Calculated properties

According to HSEsol, ZnAuSCl (Pmc21) has a calculated smallest direct band-gap energy Eg,dir of 3.19 eV, a bandgap calculated with spin–orbit coupling (SOC) of 3.02 eV, a D_calc of 5.60 g cm⁻³ and an energy above the lowest-energy combination of other phases of 39 meV per atom.
At the r2SCAN level, Pt7Al3O6 (R-3m) shows a D_calc of 13.59 g cm⁻³, an energy above the lowest-energy combination of other phases of 28 meV per atom and a DOS(EF) of 0.45 per eV per atom.
At the r2SCAN+rVV10 level, the (10-13) surface of Cu3Sn2Sb (P63/mmc) shows an E_surf of 0.98 J m⁻².
According to r2SCAN, Hf3MgN4 (Pm-3m, #221) has a D_calc of 11.37 g cm⁻³, an energy above the lowest-energy combination of other phases of -18 meV per atom and a DOS(EF) of 0.14 per eV per atom.
Experimentally, (SF3)(BF4) (Pnma) has a volume of 13.77 Å³/atom (diffraction). According to HSE06+D3, (SF3)(BF4) (Cmc21) has an atomic volume of 15.8 Å^3/atom.
At the r2SCAN0, of the electrons alone, at long wavelengths level, LuPrTeO6 (I4, #79) shows a refractive index (RI) of 1.712 and an optical birefringence of 0.119.
According to r2SCAN+U, TiFeBiCaO6 (R3, #146) has a maximum on-site magnetic moment of 3.96 μ_B, a net magnetization of 0.00 T and a min(E_non-FM) − EFM of -10 meV per magnetic atom.
At the r2SCAN level, CaB2C16 (Cmmm, #65) shows an atomic volume of 11.6 Å^3/atom.